Task: estimate the PBEsol result for AsAlNSb [R3m].
Answer: cell volume per atom 20 Å³ per atom

Task: estimate the PBE result for MgCd2HgSe4 [Pmm2] (uniaxial strain ∥ [010]: +1.5%).
Answer: cell volume per atom 29 Å³ per atom

Task: estimate the SevenNet-l3i5 (machine-learned potential) result for neighborite (NaMgF3) (uniaxial strain ∥ [100]: +4.5%).
Answer: cell volume per atom 12 Å³ per atom
Experiment gives unstrained NaMgF3 (Pnma) a volume of 11.17 Å³/atom (125 K, diffraction).

Task: estimate the PBE+D3(BJ) result for HgZnS2 [P3m1] ((10-10) in-plane biaxial strain of -0.5%).
Answer: cell volume per atom 23 Å³ per atom

Q: What does PET-OMat-S (machine-learned potential) give for Sr2MgWO6 [I4/m] (at a pressure of 10 GPa)?
A: The cell volume per atom is 12 Å³ per atom.

Q: What does r2SCAN give for Pa3Sb4 [I-43d]?
A: The cell volume per atom is 27 Å³ per atom.

Task: estimate the PBE result for Ag2ClBr [P4/nmm].
Answer: cell volume per atom 24 Å³ per atom

Q: What does MS2 give for TiMo3N4 [P-6m2]?
A: The cell volume per atom is 10 Å³ per atom.

Q: What does rVV10 give for Sn5Cd3O8 [Cm]?
A: The cell volume per atom is 18 Å³ per atom.

Task: estimate the PBE+D3 result for Na3As-type Li3P ((0001) in-plane biaxial strain of +1%).
Answer: cell volume per atom 14 Å³ per atom
When unstrained Li3P (P63/mmc) is measured, the volume is 14.63 Å³/atom (167 K, diffraction).

Q: What does PBE give for LuFeSi2 [Pnma]?
A: The cell volume per atom is 15 Å³ per atom.

Q: What does PBEsol give for TiSn [P63mc]?
A: The cell volume per atom is 23 Å³ per atom.

Task: estimate the PBEsol result for 4H-SiC [P6_3mc].
Answer: cell volume per atom 10 Å³ per atom
In experiments on SiC (R3m), the volume is 10.33 Å³/atom (diffraction).

Task: estimate the GFN1-xTB (tight binding) result for Bi3Te2Se [P3m1] ((0001) in-plane biaxial strain of +1%).
Answer: cell volume per atom 30 Å³ per atom

Q: What does PBEsol give for GeSi5N8 [Pm] (-2.4% biaxial strain in the (100) plane)?
A: The cell volume per atom is 10 Å³ per atom.

Task: estimate the MEAM (force field) result for rock-salt TiN [Fm-3m] (+1.5% uniaxial strain along [111]).
Answer: cell volume per atom 10 Å³ per atom
In the lab, unstrained TiN (Fm-3m) shows a volume of 9.49 Å³/atom (diffraction).

Task: estimate the PBE result for Ge3C [P2/m].
Answer: cell volume per atom 18 Å³ per atom

Q: What does PBEsol give for CuCdSn2O6 [R3]?
A: The cell volume per atom is 12 Å³ per atom.

Q: What does PBEsol give for La3ScO6 [R3] ((0001) in-plane biaxial strain of +0.8%)?
A: The cell volume per atom is 17 Å³ per atom.

Q: What does SevenNet-l3i5 (machine-learned potential) give for Mg2Zn5S6Se [R3m]?
A: The cell volume per atom is 21 Å³ per atom.

Task: estimate the r2SCAN result for rock-salt CaS [Fm-3m].
Answer: cell volume per atom 23 Å³ per atom
In experiments on it, the volume is 23.03 Å³/atom (diffraction).

Q: What does PBE+D3(BJ) give for MgB2Cl8 [P-3m1]?
A: The cell volume per atom is 25 Å³ per atom.

Q: What does PBE give for Sn5S2SeTe2 [I4mm] (at a pressure of 4.5 GPa)?
A: The cell volume per atom is 27 Å³ per atom.

Q: What does PBEsol give for AlIn3N2As2 [Pm]?
A: The cell volume per atom is 19 Å³ per atom.